We ran r²SCAN on CoMg2O6Sr3 [C2, monoclinic] and found that its highest zone-centre vibration of the computed cell is 665.1 cm⁻¹, its largest spin moment on one atom is 2.423 μB and its energy of mixing from SrMgO2 and SrCoO2 in the P3121 structure is -2.875 meV/atom.
When ordered Zr4Al0.5In0.5 [P4/m, tetragonal] is calculated with r²SCAN, the volume is 22.2 Å³/atom.
We ran PET-OMat-S (machine-learned potential) on B6GaMn2 [R-3m, rhombohedral] and found that its lowest optical phonon at the zone centre (negative if imaginary) is 86.38 cm⁻¹.
We ran HSE06+BSE on O8PbSi2Sn [Cmmm, orthorhombic] (at the lattice parameters of SnGeSi2O8) and found that its refractive index at 589 nm with excitons is 1.966.
We ran HSE06 on Au5Sr [P6/mmm, hexagonal] and found that its volume is 21.5 Å³/atom. In experiments on it, the volume is 21.10 Å³/atom (diffraction).
When Cu2MnGeSe4 [I-42m] is calculated with r²SCAN, the net magnetic moment is 0.62 μB/atom.
We ran PET-OMAD-S (machine-learned potential) on Hf2SSeSn2 [P4mm, tetragonal] and found that its elastic constant C44 is 30.08 GPa, its Poisson's ratio (Hill average) is 0.311, its longitudinal speed of sound in a polycrystal is 4.320 km/s, its transverse speed of sound in a polycrystal is 2.262 km/s and its elastic Debye temperature is 275.6 K.
When Al4As3Sb [Pmm2] is calculated with r²SCAN, the lowest optical phonon at the zone centre (negative if imaginary) is 73.42 cm⁻¹, the mean lattice thermal conductivity at 300 K is 51.27 W/(m K) and the mean lattice thermal conductivity at 300 K with a single isotope of each element is 52.14 W/(m K).
When Ru5W [P-62m, hexagonal] is calculated with HSE06, the density of states within about 0.2 eV of the Fermi level is 0.603 states/eV per atom.
We ran r²SCAN on GeMgP2 [P-4m2, tetragonal] (remark: without LO-TO splitting) and found that its highest zone-center phonon frequency is 392 cm-1.
We ran rSCAN on Cs2I2KNaO [Immm, orthorhombic] (+2.4% equibiaxial strain in (001)) and found that its calculated smallest direct gap is 1.828 eV.
When Cr2TiNbHf2N6 [C2] is calculated with LAK, the net magnetic moment is 0.38 μB/atom.
We ran r²SCAN on CsPdRbS2 [Imm2, orthorhombic] and found that its volume is 28.1 Å³/atom.
We ran SevenNet-l3i5 (machine-learned potential) on Cu4NiTa [F-43m, cubic] and found that its longitudinal speed of sound in a polycrystal is 5.320 km/s, its transverse speed of sound in a polycrystal is 2.058 km/s and its elastic Debye temperature is 299.4 K.
When AuCaP [Amm2, orthorhombic] is calculated with r²SCAN, the lattice constant a is 4.102 Å, the lattice constant b is 4.212 Å, the lattice constant c is 7.294 Å, the density is 7.062 g/cm³, the mean distance to the nearest neighbour is 2.681 Å and the mean distance from P to its 3 nearest neighbours is 2.432 Å.
When CdO6SiTe [P312, trigonal] is calculated with r2SCAN0, the calculated band gap is 5.80 eV.
We ran MACE-MPA-0 (machine-learned potential) on N5VW4 [P-6m2, hexagonal] (remark: without LO-TO splitting) and found that its highest zone-center phonon frequency is 570 cm-1.
We ran r²SCAN on antiperovskite Ca3SnO [Pm-3m] (-4.5% uniaxial strain along [111]) and found that its lowest optical phonon at the zone centre (negative if imaginary) is 108.6 cm⁻¹.
When CaHfN2 [I41/amd, tetragonal] is calculated with HSE06, the mean electron effective mass is 0.21 m_e.
When Cu2GeS2Se2Zn [Fmm2, orthorhombic] is calculated with PET-OMat-S (machine-learned potential), the formation energy is -0.40 eV/atom.
We ran r²SCAN on Al6CuZn2 [P-62m, hexagonal] and found that its density is 4.359 g/cm³, its mean distance to the nearest neighbour is 2.587 Å, its lattice constant a is 7.197 Å, its lattice constant c is 3.025 Å and its mean distance from the Cu site to its 9 nearest neighbours is 2.567 Å.
When BiF4S4Sb3 [Pm, monoclinic] is calculated with PET-MAD-S 1.6+D3(BJ) (machine-learned potential), the highest zone-centre vibration of the computed cell is 345.6 cm⁻¹.
When Se [C2221, orthorhombic] is calculated with r2SCAN+D3(BJ), the volume is 29.4 Å³/atom. Experimentally, Se (P21/c) has a volume of 29.25 Å³/atom (150 K, diffraction).
We ran r²SCAN on CoMoPbRh5 [Pmmm, orthorhombic] and found that its volume is 14.5 Å³/atom.
We ran PET-MAD-S 1.6 (machine-learned potential) on CNZr2 [Pmmn, orthorhombic] and found that its volume is 12.6 Å³/atom.
When fluorite-type PtSn2 [Fm-3m] (-1% biaxial strain in the (111) plane) is calculated with optB88-vdW (remark: without LO-TO splitting), the highest zone-center phonon frequency is 132 cm-1.
When Pd7Ti [Fm-3m, cubic] (+1.5% equibiaxial strain in (001)) is calculated with r²SCAN, the lowest optical phonon at the zone centre (negative if imaginary) is -29.83 cm⁻¹.
We ran HSE06 on AlB2N3 [Imm2] (at 4 GPa) and found that its calculated smallest direct gap is 4.791 eV.
We ran vdW-DF3-opt2 on Ta4CP2N [P-3m1] and found that its formation energy is -0.84 eV/atom.
We ran PBEsol on LuSc2Sn3O6 [C2/m] and found that its volume is 15.2 Å³/atom.
When Ag2NiZn3 [P4/mmm, tetragonal] is calculated with WC, the density of states within about 0.2 eV of the Fermi level is 0.379 states/eV per atom.
When Hg2MgS2Te2Zn [Fmm2, orthorhombic] is calculated with vdW-DF3-opt1 (remark: doubtful: the gap is so narrow that the bands may be crossed or inverted), the calculated band gap is 0.06 eV.